Compound; Symmetry; System; Functional; Remark; Result; measured
Ti5Ga; Cmmm; +1% uniaxial strain along [001]; HISS; -; volume 16.5 Å³/atom; -
orthorhombic Li₂GeSe₃; #44; +2% biaxial strain in the (001) plane, other dimensions held; DFT (r2SCAN); without LO-TO splitting; highest zone-center phonon 340 cm-1; -
coesite (silicon(IV) oxide); -; -; LMBJ; -; calculated smallest direct gap 8.560 eV; SiO2 (P42/mnm): optical gap = 8.75 eV (single crystal, 290 K, optical absorption threshold)
monoclinic ZnSrB₂O₅; #5; -; SevenNet-0+D3(BJ) (machine-learned potential); -; volume 11.9 Å³/atom; -
rhombohedral SnNaAs; #160; -; PBEsol on HSE06 bands+SOC; -; "electron mobility at 300 K (mean over directions) 178.1 cm²/(V s); electron mobility at 300 K (in the basal plane) 208.3 cm²/(V s); electron mobility at 300 K (along c) 117.6 cm²/(V s); hole mobility at 300 K (mean over directions) 49.12 cm²/(V s); hole mobility at 300 K (in the basal plane) 7.989 cm²/(V s); hole mobility at 300 K (along c) 131.4 cm²/(V s)"; -
orthorhombic ordered MoSb₀.₅P₀.₅; #31; -; DFT (r2SCAN); -; density of states within about 0.2 eV of the Fermi level 0.506 states/eV per atom; -
rhombohedral InLiPdBa; #160; -; hybrid DFT (HSE06); -; formation energy -0.53 eV/atom; -
tetragonal Ga₂Ir₂Gd; #139; +2% uniaxial strain along [001]; PBEsol+SOC; -; "density of states within about 0.2 eV of the Fermi level 0.600 states/eV per atom; largest spin moment on one atom 6.760 μB; largest orbital moment on one atom, in size 0.044 μB"; -
tetragonal SrSiN₂; #122; -; DFT (PBEsol); -; formation energy -1.26 eV/atom; -
cubic cobalt mononitride; #216; -; vdW-DF; -; "density of states within about 0.2 eV of the Fermi level 0.784 states/eV per atom; mean Fermi velocity 4.721 10⁵ m/s"; -
cubic Hf₃Sb; #221; -; DFT (r2SCAN); -; "density of states within about 0.2 eV of the Fermi level 0.968 states/eV per atom; mean Fermi velocity 3.391 10⁵ m/s; Drude plasma energy (mean over directions) 4.410 eV; resistivity times mean free path, ρλ (mean over directions) 11.04 10⁻¹⁶ Ω m²"; -
cubic Tl₂MoNaF₆; #225; -; EV93; -; magnetic moment 0.30 μB/atom; -